Calculated properties

Compound; Space group; Functional; Result; measured
CeSi; Pnma; MS2; "lattice parameter a 8.244 Å; b-axis length 3.904 Å; lattice constant c 5.909 Å"; a = 8.3, b = 3.955, c = 5.952 Å (diffraction, on the paper's own axes)
L12 ThRh3; -; OFR2; lattice parameter a 4.080 Å; a = 4.139 Å (Cu3Au type)